First-principles data

1. LiCaAlH6 (P312): DFT (r2SCAN) formation energy from the elements -0.4 eV per atom
2. InSn2I5 (I4/mcm): hybrid DFT (HSE06) computed VBM–CBM gap 1.8 eV
3. zinc platinocyanide (Pccm): DFT (r2SCAN) magnetic moment per atom 0.0 μ_B/atom
4. Ag3NbSe4 (I-43m): r²SCAN+rVV10 cell volume per atom 21 A^3/atom
5. CaYCdTl (F-43m): phonons alone in PBEsol, at 300 K, with spin-orbit coupling intrinsic (phonon-limited) resistivity ρe-ph at room temperature with spin-orbit coupling (SOC) 22.68 uOhm cm, electron mean free path at room temperature including spin-orbit coupling 12.7 nm
6. Li2C6I (R3m): r²SCAN+rVV10 cell volume per atom 13 A^3/atom
7. wurtzite indium monoantimonide: HSE06+D3 cell volume per atom 33 A^3/atom; vs measured: InSb (F-43m): volume 33.85 Å³/atom (diffraction)
8. lithium scandium oxide (I41/amd), gap: G0W0: the Bethe-Salpeter equation (on r²SCAN's bands, from G0W0's gap) computed optical gap (first bright exciton, based on the G₀W₀ band gap) 6.47 eV